{"compound": "Ba9 Se2 Te1", "space_group": "C2/m, monoclinic", "method": "HSE", "V/N [Å^3/atom]": 55.6}
{"compound": "OII-HfO2", "system": "+2.4% biaxial strain in the (001) plane", "method": "r²SCAN", "V/N [Å^3/atom]": 10.2, "experiment": "unstrained HfO2 (P21/c): volume 11.53 Å³/atom (diffraction)"}
{"compound": "Al2 Ru3 Ti1", "space_group": "P-3m1, trigonal", "method": "BEEF-vdW", "V/N [Å^3/atom]": 14.0}
{"compound": "Br4 Li1 Na1 Sr1", "space_group": "Cm, monoclinic", "system": "at 3 GPa", "method": "PET-OMAD-S (machine-learned potential)", "V/N [Å^3/atom]": 26.0}
{"compound": "Cs1 F6 Na1 Se1", "space_group": "P312, trigonal", "method": "GGA-PBEsol", "V/N [Å^3/atom]": 20.2}
{"compound": "I4 Li2 Na1 Tl1", "space_group": "Cmmm, orthorhombic", "method": "PET-MAD-S 1.6+D3(BJ) (machine-learned potential)", "V/N [Å^3/atom]": 32.5}
{"compound": "4H-SiC", "space_group": "P6_3mc, hexagonal", "system": "at 5 GPa", "method": "r²SCAN", "V/N [Å^3/atom]": 10.1, "experiment": "SiC (51-layer polytype, R3m) at ambient pressure: volume 10.34 Å³/atom (diffraction)"}
{"compound": "Ba2 Bi4 Mg2 Sr1", "space_group": "C2/m, monoclinic", "method": "r²SCAN+rVV10", "V/N [Å^3/atom]": 35.4}